Calculated properties

With HISS, we obtain for C13H9NSe in P212121 (at 4 GPa) a calculated minimum direct band gap of 3.187 eV.
Calculations on monoclinic C₃H₉ClPb in P2₁/m, No. 11 (pressure: 4 GPa) with r²SCAN+D3(BJ) yield a calculated minimum direct band gap of 4.330 eV.
With HSE06, we obtain for orthorhombic AgSbSe in Pnma, No. 62 (ε = +1.6% along [001], all other strain components zero) a calculated minimum direct band gap of 0.668 eV.
With HSE06, we obtain for tetragonal Ag₂CdSnTe₄ in I-42m, No. 121 a calculated minimum direct band gap of 0.568 eV and an optical transition energy (median) of 3.694 eV.
With HSE06, we obtain for a sheet of ScAlCl6 (+0.75% biaxial strain in its plane) a calculated minimum direct band gap of 5.369 eV.
Calculations on orthorhombic ZrS₃ in Cmcm, No. 63 with rev-vdW-DF2 yield a calculated minimum direct band gap of 0.934 eV. Experiment gives ZrS3 (ZrSe3 type, P21/m) a smallest direct gap of 2.57 eV (single crystal, E perpendicular to b, optical absorption).
With HSE06, we obtain for orthorhombic Cs₂PdTe₂ in Immm, No. 71 a calculated minimum direct band gap of 2.039 eV.
Calculations on rhombohedral SrPbO₃ in R-3c, No. 167 (in the unit cell of SrTiO₃) with GGA-PBEsol yield a calculated minimum direct band gap of 1.504 eV. Experimentally, unstrained SrPbO3 (Pnma) has a band gap of 1.76 eV (optical).